Within MACE-MPA-0 (machine-learned potential), AlBAs₂ [I2₁2₁2₁, orthorhombic] (uniaxially strained by -2% along [001]) is found to have a cell volume per atom of 18.3 Å^3/atom.

Within DFT-r2SCAN, Y₂In₃GaN₆ [Cm, monoclinic] is found to have a cell volume per atom of 15.7 Å^3/atom.

AsSb₃Se₂Te₄ [R3m, rhombohedral] was studied in PBE+D3(BJ), where its cell volume per atom equals 28.4 Å^3/atom.

Within DFT (LDA), Zr₂CN [P4/mmm, tetragonal] is found to have a cell volume per atom of 12.1 Å^3/atom.

Within EAM (force field), CoAu₂Cu [C2/m, monoclinic] is found to have a cell volume per atom of 14.4 Å^3/atom.

Within DFT (LDA), Ga₂AlP₃ [P3m1, trigonal] is found to have a cell volume per atom of 19.8 Å^3/atom.

Within PET-OMAD-S (machine-learned potential), SnGeBi₂Te₅ [P1, triclinic] is found to have a cell volume per atom of 32.3 Å^3/atom.

VNb₂GeSi₅ [I4mm, tetragonal] (external pressure of 3 GPa) was studied in PET-OMat-S (machine-learned potential), where its cell volume per atom equals 14.3 Å^3/atom.

Within PET-OMAD-S (machine-learned potential), low quartz (SiO₂) is found to have a cell volume per atom of 12.9 Å^3/atom. Experiment gives SiO2 (P3221) a volume of 12.58 Å³/atom (diffraction).

Within PET-OMAD-S (machine-learned potential), HfZr₃Se₈ [P4/mmm, tetragonal] (external pressure of 5 GPa) is found to have a cell volume per atom of 21.7 Å^3/atom.

Within DFT-r2SCAN, ZnSe ((001) in-plane biaxial strain of -3%) is found to have a cell volume per atom of 21.9 Å^3/atom. In experiments on unstrained ZnSe (F-43m), the volume is 22.55 Å³/atom (diffraction).

Within AM05, LiSi [Immm, orthorhombic] is found to have a cell volume per atom of 18.6 Å^3/atom. Measurements on LiSi (I41/a) find a volume of 15.70 Å³/atom (293 K, diffraction).

Y₂Pb₂O₇ [Fd3̄m, cubic] was studied in MACE-MPA-0 (machine-learned potential), where its cell volume per atom equals 14.4 Å^3/atom.

HgTe [P3₂21, trigonal] was studied in DFT-r2SCAN, where its cell volume per atom equals 32.8 Å^3/atom. When HgTe (F-43m) is measured, the volume is 33.85 Å³/atom (diffraction).

AuO2 [I41/amd] was studied in DFT-PBEsol, where its cell volume per atom equals 13.7 Å^3/atom.

CdMnAsCl [R3m, rhombohedral] ((101̄0) in-plane biaxial strain of +1%) was studied in PET-OMat-S (machine-learned potential) (remark: not the ground state), where its cell volume per atom equals 27.9 Å^3/atom.

Within PET-OMAD-S (machine-learned potential), MgCd₂SSe₂ [Imm2, orthorhombic] is found to have a cell volume per atom of 26.2 Å^3/atom.

Sc₂Te₃ [C2/c, monoclinic] was studied in DFT-PBEsol, where its cell volume per atom equals 25.0 Å^3/atom. Experimentally, Sc2Te3 (Fddd) has a volume of 29.41 Å³/atom (298 K, diffraction).

Within DFT-PBE, Ruddlesden–Popper Sr₃Ru₂O₇ [I4/mmm, tetragonal] ((100) in-plane biaxial strain of -0.75%) is found to have a cell volume per atom of 13.3 Å^3/atom. As measured, unstrained Sr3Ru2O7 (I4/mmm) has a volume of 12.96 Å³/atom (diffraction).

Y₂NiSi₄O₁₂ [C2/m, monoclinic] was studied in PBE+U, where its cell volume per atom equals 12.6 Å^3/atom.

Within MEAM (force field), Co₂Pd [P3̄m1, trigonal] ((0001) in-plane biaxial strain of +1.5%) is found to have a cell volume per atom of 12.7 Å^3/atom.

Within PBEsol+U, NiAlF₅ [C2/m, monoclinic] ((001) in-plane biaxial strain of +0.8%) is found to have a cell volume per atom of 11.6 Å^3/atom.

Within GFN1-xTB (tight binding), Ga3P2As [Cc] is found to have a cell volume per atom of 22.9 Å^3/atom.

Sn3Ge [P-4m2] was studied in DFT-r2SCAN, where its cell volume per atom equals 32.0 Å^3/atom.